Formula, Symmetry, Case, Method, Result, observed
CuMgPt2O6, No. 65, temperature: 300, "Boltzmann equation in PET-OMat, on a structure that the potential relaxed and DFT didn't", "fractional contribution of the wave-like channel to κph at T = 300 K from the BTE using a machine-learning potential (MLP) 0.90 %; fractional four-phonon scattering rate Γ4/Γ_tot of heat-carrying phonons at 300 K from the Boltzmann transport equation (BTE) using an ML interatomic potential 6.9 %; κ-weighted median phonon MFP (MLIP, BTE, 300 K) 80.7 nm; 300 K lattice thermal conductivity (LTC) along a from the Peierls–Boltzmann equation using a machine-learned potential 22.29 W/m·K; bb component of the lattice thermal conductivity tensor at 300 K (BTE with MLIP force constants) 12.87 W/m·K; c-axis lattice thermal conductivity at 300 K from the Boltzmann transport equation with a machine-learned potential 35.98 W/m·K", -
Al2BiP, No. 122, -, HSE06+D3, net magnetization 0.0 μ_B/atom, -
Sr2ScGaO5, Ima2, temperature: 300, Boltzmann equation in the hybrid HSE06, "average κL at 300 K (HSE06, BTE) 2.88 W/m·K; smallest principal value of the HSE06 BTE lattice thermal conductivity tensor at 300 K 2.76 W/m·K; ratio of κL along the most conductive direction to that along the least conductive at 300 K (Boltzmann transport, HSE06) 1.09; mean fractional phonon linewidth ⟨Γ/ω⟩ at T = 300 K from HSE06 3.5 %; coherence (tunnelling) conductivity normalised to total κL at 300 K (HSE06 + BTE) 20.74 %", -
RhGe2, No. 225, -, G0W0@r2SCAN, "G0W0 quasiparticle lifetime of electrons 2 eV above the Fermi level 12.0 fs; electron inelastic mean free path λ at 2 eV in the G0W0 approximation 9.6 nm; electron inelastic mean free path λ at 5 eV in the G0W0 approximation 2.1 nm; G0W0 hole lifetime at 2 eV 7.9 fs; hole λ_inel (2 eV, G₀W₀) 3.1 nm", -
Cu5AlSi, No. 8, -, DFT-r2SCAN, net magnetization 0.0 μ_B/atom, -
KSi3As3, No. 31, -, DFT-HSE06, calculated minimum vertical gap between the valence and conduction bands 1.50 eV, -
MgCd2Sb2, No. 142, -, r2SCAN+rVV10, net magnetization 0.0 μ_B/atom, -
PdBi2, I4/mcm, -, r2SCAN+rVV10, volume per atom 24 Å3/atom, PdBi2 (I4/mmm): volume = 24.46 Å³/atom (diffraction)
NbTe3(010) surface, No. 63, -, r2SCAN+rVV10, surface energy γ 0.2 J/m2, -
NaPtAlO4, Imma, -, DFT-r2SCAN, net magnetization 0.0 μ_B/atom, -
MnCu7, No. 225, -, DFT-PBEsol, smallest principal value of the phonon-limited resistivity tensor at 300 K 8.33 μΩ-cm; magnitude of the average transport spin polarization (electron–phonon scattering only) 0.00 %; largest phonon-limited transport spin polarisation along any direction 0.00 %, -
Bi3IrO7(111) surface, No. 63, -, DFT-r2SCAN, surface energy γ 0.7 J/m2, -